tantalum monocarbide [#189], lattice fixed to that of TaN | GGA-PBEsol | N(E) within ~0.2 eV of EF: 0.666 states/eV per atom
Ga₃InPAs₃ [#25] | PET-OMAD-S+D3(BJ) (machine-learned potential) | volume per atom: 23 Å^3/atom
CsCl-type RuTi, biaxially strained by -0.8% in the (110) plane | SevenNet-l3i5 (machine-learned potential) | lowest ω_opt(Γ) (< 0 if imaginary): 146.9 cm-1
wurtzite mercuric telluride | WC (remark: doubtful) | elastic constant C44: 10.89 GPa | Voigt-Reuss-Hill Poisson ratio ν_VRH: 0.361 | longitudinal wave velocity of the polycrystalline aggregate: 2.726 km s⁻¹ | transverse sound velocity vt of the polycrystalline aggregate: 1.269 km s⁻¹ | Debye temperature (elastic): 130.5 K; vs expt.: HgTe (F-43m): Poisson's ratio 0.344 (isotropic average of measured elastic constants), longitudinal speed of sound 2.76 km/s (298 K), Debye temperature 142.8 K (from elastic constants, limit T to 0 K)
ordered CsCl₀.₆Br₀.₄ [#71] | r2SCAN+D3(BJ) | computed min. direct gap: 5.095 eV
ordered CdSe₀.₂₅Te₀.₇₅ [#160], biaxially strained by +1% in the (10-10) plane | bond-order (force field) | strain energy: 1.331 meV atom⁻¹ | mean in-plane stress σ∥ (positive = tensile): 0.659 GPa
WSSe [#187], P-6m2-ordered, unlike-pair fraction 5% | rev-vdW-DF2 (remark: doubtful: it includes the strain energy of another functional's geometry) | energy relative to the P-6m2 ordering with 30% unlike pairs: -1.199 meV atom⁻¹
ordered InTe₀.₅S₀.₅ [#46], [100] axis strained uniaxially by +2% | r²SCAN | computed min. direct gap: 0.259 eV
Cd2SSe [P3m1] | GW (G0W0 from PBE) | computed min. direct gap: 1.550 eV
VTa₂N₃ [#174] | MACE-MPA-0 (machine-learned potential) | volume per atom: 10 Å^3/atom
Cd3HgZnSe5 [Cc] | HSE | computed electronic band gap: 1.3 eV
Co₂NiB [#62] | SCAN | total magnetic moment per atom: 0.8 μ_B/atom
Al₅Ta [#182] | RPBE | volume per atom: 17 Å^3/atom
iridium ditelluride [#164] | GGA-PBEsol (remark: doubtful) | Fermi velocity averaged over the Fermi surface: 5.929 10⁵ m/s
CrS2 [Fd-3m], started as Fd-3m | HSE | largest atomic spin magnetic moment: 2.929 μ_B
Ni₁₁Ge₂Te₄ [#99] | r2SCAN+SOC | N(E) within ~0.4 eV of EF: 0.697 states/eV per atom